## monoclinic TaO(AsO₄) [C2, monoclinic], start: r²SCAN
GW (G₀W₀@r2SCAN) results
calculated energy band gap: 5.76 eV

## cubic GeI₂Br₂ [F4̄3m, cubic]
r2SCAN+rVV10 results
calculated energy band gap: 1.23 eV

## tetragonal GeSe₂ [I4₁/acd, tetragonal]
HSE06+D3 results
calculated energy band gap: 2.48 eV
experiment: GeSe2 (P21/c): band gap = 2.74 eV (at an unstated temperature)

## tetragonal ScNb₉ [P4/m, tetragonal]
r2SCAN results
calculated energy band gap: 0.00 eV

## tetragonal CdZnSe₂ [P4̄m2, tetragonal]
HSE06 results
calculated energy band gap: 1.77 eV
experiment: CdZnSe2 (alloy, F-43m): band gap = 2.1 eV (experimental value quoted from Adachi's 2009 compilation)

## PbMoO4 [I41/amd]
HSE06 results
calculated energy band gap: 3.97 eV

## orthorhombic KZnH₂F [Pnma, orthorhombic]
r2SCAN results
calculated energy band gap: 3.82 eV

## cubic Zn₃WN₄ [P4̄3m, cubic]
HSE06 results
calculated energy band gap: 3.13 eV
experiment: Zn3WN4 (Pmn21): band gap = 4.0 eV (powder, diffuse reflectance)